Simulation summary

crystal; symmetry; functional; cell volume per atom [Å^3/atom]; experiment
NaTl3Sb2Te6; C2/m, no. 12; r2SCAN+rVV10; 31.8; -
CaSbTe2; P4/mmm, no. 123; r2SCAN+rVV10; 31.6; -
SrLaPd2P2 (strontium lanthanum palladium phosphide); P6_3/mmc, no. 194; DFT (r2SCAN); 21.6; -
Pt3In2Ge (platinum indium germanide); Cmcm, no. 63; DFT (r2SCAN); 18.9; -
Y2PdGe; Amm2; DFT (r2SCAN); 22.9; -
NbCuSi (niobium copper silicide); I4/mmm, no. 139; DFT (r2SCAN); 13.9; -
Pd3Pt2Sb (palladium platinum antimonide); Cmmm, no. 65; DFT (r2SCAN); 15.8; -
CaIr2GaAs (calcium iridium gallium arsenide); P4/nmm, no. 129; DFT (r2SCAN); 17.8; -
KHg2UCl6 (potassium mercury uranium chloride); Fm-3m, no. 225; r2SCAN+U; 36.4; -
Sc6P3SeS2; C2/m, no. 12; DFT (r2SCAN); 18.8; -
YPd5Sn2; Immm; DFT (r2SCAN); 18.9; -
Ba2PuO5(OH); P1, no. 1; DFT (r2SCAN); 16.1; -
MgNi3B (magnesium nickel boride); Pm-3m, no. 221; DFT (r2SCAN); 11.2; -
Cs2LiHg3F12 (cesium lithium mercury fluoride); R-3, no. 148; DFT (r2SCAN); 17.2; -
VRe2O9; Cmc21; r2SCAN+U+rVV10; 14.9; volume = 15.43 Å³/atom (293 K, diffraction)
Rh3Pt5 intermetallic; Cmmm, no. 65; DFT (r2SCAN); 14.8; -
CsMn5Se8 (cesium manganese selenide); C2/m, no. 12; DFT (r2SCAN); 23.1; -
Na10SrSn12 intermetallic; I-43m, no. 217; DFT (r2SCAN); 31.0; volume = 30.69 Å³/atom (293 K, diffraction)
LiCeSb2 (lithium cerium antimonide); P4/nmm, no. 129; r2SCAN+rVV10; 25.4; -
Tl2InI3 (thallium indium iodide); Immm, no. 71; r2SCAN+rVV10; 41.6; -
SrAg4In intermetallic; F-43m, no. 216; DFT (r2SCAN); 21.4; -
Rb2EuP2O7; C2/c, no. 15; DFT (r2SCAN); 16.2; -
Sr6Ag5; Immm; DFT (r2SCAN); 32.4; -
La2YAg5; I4/mmm; DFT (r2SCAN); 24.2; -
LaYInAl intermetallic; F-43m, no. 216; DFT (r2SCAN); 27.2; -
YCo3C (yttrium cobalt carbide); Pm-3m, no. 221; DFT (r2SCAN); 12.4; -
Y2CF; P2/m, no. 10; DFT (r2SCAN); 18.1; -
Zr3ZnC2 (zirconium zinc carbide); P6_3/mmc, no. 194; DFT (r2SCAN); 15.8; -
Zr2Au6Al intermetallic; C2/m, no. 12; DFT (r2SCAN); 18.2; -
ZnScAlO4; Imma; DFT (r2SCAN); 10.6; -
Na2CeSnBr8 (sodium cerium tin bromide); P2/m, no. 10; r2SCAN+rVV10; 32.3; -
Ni4RhCu4 intermetallic; I4/mmm, no. 139; DFT (r2SCAN); 11.3; -